{"formula": "HfGeTe4", "sg": "No. 36", "expt.": "optical gap = 0.6 eV (assuming an indirect gap, at room temperature, from a Tauc plot of absorption)", "xc": "HSE06", "calculated Eg [eV]": 0.78}
{"formula": "ZnAu2SnS4", "sg": "I-42m", "xc": "r2SCAN", "calculated Eg [eV]": 0.00}
{"formula": "CuRh(SO4)2", "sg": "No. 12", "xc": "HSE06", "calculated Eg [eV]": 2.09}
{"formula": "ordered In0.75Ga1.25O3", "sg": "No. 230", "xc": "HSE06", "calculated Eg [eV]": 3.41}
{"formula": "InMo4O6", "sg": "No. 127", "xc": "HSE06", "calculated Eg [eV]": 0.00}
{"formula": "LiBeAs", "sg": "No. 129", "xc": "DD-r2SCANH with spin-orbit coupling", "calculated Eg [eV]": 1.84}
{"formula": "CeIrSi3", "sg": "No. 107", "expt.": "band gap = 0 eV (a metal, no gap)", "xc": "r2SCAN", "calculated Eg [eV]": 0.00}
{"formula": "YSbSe3", "sg": "No. 11", "xc": "DD-RSH-CAM with spin-orbit coupling", "calculated Eg [eV]": 1.40}
{"formula": "La2ZrO5", "sg": "No. 62", "xc": "HSE06", "calculated Eg [eV]": 5.26}
{"formula": "YPo3", "sg": "No. 63", "xc": "rev-vdW-DF2", "calculated Eg [eV]": 0.00}
{"formula": "Ag2MgGeO4", "sg": "Pc", "xc": "DD-r2SCANH with spin-orbit coupling", "calculated Eg [eV]": 3.10}
{"formula": "SrSn3S4", "sg": "R-3m", "xc": "HSEsol", "calculated Eg [eV]": 0.43}
{"formula": "Hf2(CN2)N2", "sg": "P-3m1", "xc": "HSE06", "calculated Eg [eV]": 3.54}
{"formula": "YNi3Si2", "sg": "No. 74", "xc": "r2SCAN", "calculated Eg [eV]": 0.00}
{"formula": "Ga4SnO8", "sg": "No. 12", "xc": "HSE06", "calculated Eg [eV]": 4.11}
{"formula": "Y3Cu2Ga", "sg": "No. 164", "xc": "r2SCAN", "calculated Eg [eV]": 0.00}
{"formula": "Ba2N2Br", "sg": "No. 15", "xc": "r2SCAN", "calculated Eg [eV]": 0.00}
{"formula": "CaLaSn2", "sg": "No. 38", "xc": "r2SCAN", "calculated Eg [eV]": 0.00}
{"formula": "W3Al2Si4", "sg": "No. 5", "xc": "r2SCAN", "calculated Eg [eV]": 0.00}
{"formula": "Rb2Hg3Sn2S8", "sg": "No. 14", "expt.": "Rb2Hg3Sn2S8 (monoclinic): band gap = 2.4 eV", "xc": "HSE06", "calculated Eg [eV]": 2.74}
{"formula": "SbSiTe3", "sg": "R-3", "expt.": "band gap = 0.6 eV (powder, optical absorption edge)", "xc": "DD-r2SCANH with spin-orbit coupling", "calculated Eg [eV]": 0.67}
{"formula": "ZnAlAsSe", "sg": "No. 31", "xc": "G0W0 with spin-orbit coupling", "calculated Eg [eV]": 2.81}
{"formula": "LiSiB", "sg": "No. 186", "xc": "DD-RSH-CAM", "calculated Eg [eV]": 1.15}
{"formula": "AgZn2AlSe4", "sg": "I-4", "xc": "r2SCAN+rVV10", "calculated Eg [eV]": 1.56}
{"formula": "AgCuCdSiTe4", "sg": "No. 82", "xc": "HSE06", "calculated Eg [eV]": 1.48}
{"formula": "Ca2Ti3O8", "sg": "C2/m", "xc": "DD-r2SCANH", "calculated Eg [eV]": 5.25}
{"formula": "Li2In2GeS6", "sg": "No. 9", "expt.": "band gap = 3.45 eV (powder)", "xc": "DD-r2SCANH with spin-orbit coupling", "calculated Eg [eV]": 3.72}
{"formula": "In2GeS", "sg": "No. 122", "xc": "G0W0 with spin-orbit coupling", "calculated Eg [eV]": 0.53}
{"formula": "Pt6AuSb", "sg": "Fm-3m", "xc": "rev-vdW-DF2", "calculated Eg [eV]": 0.00}
{"formula": "Zn2Si2AsP3", "sg": "C2", "xc": "HSE06", "calculated Eg [eV]": 1.87}
{"formula": "wurtzite BeTe", "expt.": "BeTe (F-43m): band gap = 2.8 eV (indirect)", "xc": "r2SCAN", "calculated Eg [eV]": 2.57}
{"formula": "Cu6MnTaS8", "sg": "No. 216", "xc": "HSE06", "calculated Eg [eV]": 1.05}